First-principles data

We ran DFT (PBE) on Fe3Si (Fm-3m) (at 5 GPa) and found that its density of electronic states g(E) within roughly 0.2 eV on either side of the Fermi level is 0.771 states/eV per atom, its ⟨v$_F$⟩ is 2.439 10⁵ m/s, its spin polarisation in the vicinity of the Fermi level is -4.31 %, its largest local magnetic moment (spin contribution) is 2.481 Bohr magnetons, its orientationally averaged unscreened plasma frequency is 3.922 eV and its orientation-averaged ρλ product is 10.22 10⁻¹⁶ Ω m². Measurements on Fe3Si (Fm-3m) at ambient pressure find an ordered moment of 1.2 μB (for Fe).
When Nb$_2$TiVO$_8$ (Pmmm) is calculated with DFT (PBE) (remark: doubtful: it includes the strain energy of another functional's geometry), the enthalpy of formation is -2.8 eV/atom.
When PdZnP4 (Pc) (-3% uniaxial strain along [001]) is calculated with DFT (PBEsol), the average volume per atom is 16 Å³ per atom.
We ran DFT (PBE) on cubic PbVO3 (Pm-3m) (spins ferromagnetic) and found that its magnetization M is 0.1 μB/atom.
We ran DFT (PBEsol) on anhydrite (CaSO4) (Cmcm) (+1.6% uniaxial strain along [100]) (remark: doubtful) and found that its hole effective mass (harmonic mean over directions) is 4.117 m₀.
When cadmium(II) sulfate (Cmcm) is calculated with DFT-LDA, the enthalpy of formation is -1.6 eV/atom. In the lab, CdSO4 (Pmn21) shows a formation enthalpy of -926.17 kJ/mol (298 K).
We ran PBE+D3(BJ) on Mo$_2$Re$_2$S$_5$Se$_3$ (Pm) and found that its enthalpy of formation is -0.6 eV/atom.
When HfSSe (P3m1) (-3.6% (0001) biaxial strain) is calculated with optB88-vdW, the average volume per atom is 23 Å³ per atom.